KTlWO₄ [P1̄] by r2SCAN+rVV10 → volume 18.2 Å3/atom
cesium hexachloroniobate(V) [R3̄] by r2SCAN+rVV10 → volume 28.1 Å3/atom
aluminum antimonate [Cmmm] by HSE06 → volume 10.2 Å3/atom
NaHfSe2 [R-3m] by r2SCAN+rVV10 → volume 21.8 Å3/atom
SrSiS₃ [Cmce] by r2SCAN+rVV10 → volume 25.6 Å3/atom
LuPdGe [P6̄2m] by r2SCAN → volume 18.3 Å3/atom
ThSi2 [P6/mmm] by r2SCAN → volume 20.4 Å3/atom; vs experiment: volume 19.35 Å³/atom (diffraction)
potassium tetrafluoroaluminate [Ima2] by r2SCAN → volume 13.7 Å3/atom; vs experiment: KAlF4 (P4/mbm): volume 13.04 Å³/atom (diffraction)
AcCuPb [P6₃/mmc] by r2SCAN → volume 28.2 Å3/atom
ThScB₄ [P6/mmm] by PBEsol → volume 11.4 Å3/atom
Mg₂Hg [P4/nmm] by r2SCAN → volume 21.9 Å3/atom; vs experiment: Mg2Hg (Pnma): volume 21.05 Å³/atom (diffraction)
KLiZn2As2 [P-3m1] by r2SCAN → volume 21.0 Å3/atom